Simulation summary

* ordered Mg0.5Zn0.5O (P4/nmm), +1.5% [100] uniaxial strain: PET-OMAD-S (machine-learned potential) volume 9.6 Å³/atom
* rhombohedral Bi2Te3 (R-3m), -3.6% [1-100] uniaxial strain: rVV10 volume 35.7 Å³/atom [experimental value: unstrained Bi2Te3 (R-3m): volume = 33.95 Å³/atom (diffraction)]
* Zn4GaSi (Pmmm): SG4 volume 14.8 Å³/atom
* PbTe (P6_3/mmc), biaxially strained by +1.2% in the (11-20) plane: revTPSS volume 35.0 Å³/atom [experimental value: unstrained PbTe (Fm-3m): volume = 33.61 Å³/atom (298 K, diffraction)]
* VNi2Si2 (P4/mbm): PET-OMat-S (machine-learned potential) volume 11.7 Å³/atom
* BaCuIn3 (Pm-3m): AM05 volume 27.2 Å³/atom
* Ti2PtNiAl2 (P-6m2): EAM (force field) volume 15.8 Å³/atom
* BaPb2F6 (Immm), at p = 5 GPa: DFT (PBEsol) volume 16.7 Å³/atom
* MoPt2-type VPt2 (Immm), -2.25% biaxial strain in the (010) plane: HSEsol volume 13.6 Å³/atom [experimental value: unstrained VPt2 (Immm): volume = 14.39 Å³/atom (diffraction)]
* ordered Cd0.25Zn0.75Se (P-4m2), biaxially strained by +0.75% in the (110) plane: CHGNet 0.3.0 (machine-learned potential) volume 25.2 Å³/atom
* Mg2GeO4 (Imma), at p = 8 GPa: MACE-MPA-0 (machine-learned potential) volume 10.2 Å³/atom [experimental value: Mg2GeO4 (Fd-3m) at ambient pressure: volume = 10.01 Å³/atom (diffraction)]
* LaAgSb2 (P4/nmm): DFT (PBEsol) volume 25.5 Å³/atom
* CaRhSn (P4/nmm): HSE12s volume 23.2 Å³/atom
* ordered ZrNiGe0.5Si0.5 (P4mm): MACE-MPA-0 (machine-learned potential) volume 15.7 Å³/atom
* Ir2In2B (Immm), at p = 3 GPa: r2SCAN+SOC volume 15.7 Å³/atom
* Zr2MoAu (P4/mmm): HSEsol volume 18.6 Å³/atom
* BaBTe3 (P1): r2SCAN meta-GGA volume 36.6 Å³/atom
* SrPbCu2O2S2 (P3m1): DFT-LDA volume 17.3 Å³/atom
* Ta2WSiC4 (P3m1): MACE-MPA-0 (machine-learned potential) volume 12.8 Å³/atom
* Na2CdTiO4 (I-4): r2SCAN meta-GGA volume 15.0 Å³/atom
* Sc2IrAg (Immm): HSE06 hybrid DFT volume 18.0 Å³/atom
* ordered LaPtSb0.25As0.75 (Imm2): HSE06 hybrid DFT volume 23.1 Å³/atom
* TiNbCu2Si4 (P4mm): HSE06 hybrid DFT volume 13.7 Å³/atom
* AgAlTeSe (Pm): PET-MAD-S 1.6 (machine-learned potential) volume 27.9 Å³/atom